| crystal | symmetry | functional | result | experimental value |
|---|---|---|---|---|
| Zr₃TaMn₈ | Cm | r2SCAN | magnitude of the spin contribution to the tantalum magnetic moment in the presence of SOC 0.52 Bohr magnetons; net spin magnetic moment including spin–orbit interaction 4.92 μB per formula unit | - |
| YCuS₂ | P4̄2₁m | r2SCAN | mean atomic volume 21 A^3/atom | YCuS2 (Pnma): volume 21.06 Å³/atom (diffraction) |
| Rb₂CaSnO₄ | I4̄ | r2SCAN | average electron effective mass 0.46 m0 | - |
| HfOS (hafnium oxysulfide) | P4/nmm | r2SCAN | band gap pressure coefficient -21.9 meV/GPa; calculated slope of Eg versus the natural logarithm of volume 4.09 eV; calculated rate of change of the minimum vertical gap with the natural logarithm of volume 4.09 eV; bulk modulus 187 GPa | - |
| C₂₀H₂₈CoN₄O₁₂ | P1̄ | r2SCAN+rVV10 | average spin moment ms per Co site including the moments it induces 3 Bohr magnetons | - |
| Sr₄Th₃ZrN₈ | R3̄m | r2SCAN shifted to the HSE06 gap | ordinary refractive index at 589 nm 2.94; c-axis refractive index at 589 nm 2.92 | - |
| Sc2Pd3In2 | R-3m | r2SCAN | mean atomic volume 19 A^3/atom | - |
| HfCo₄Sn | F4̄3m | r2SCAN | lightness in the CIE L*a*b* color space 82; redness (a*) 0.00; b* value 5; chroma C* 5 | - |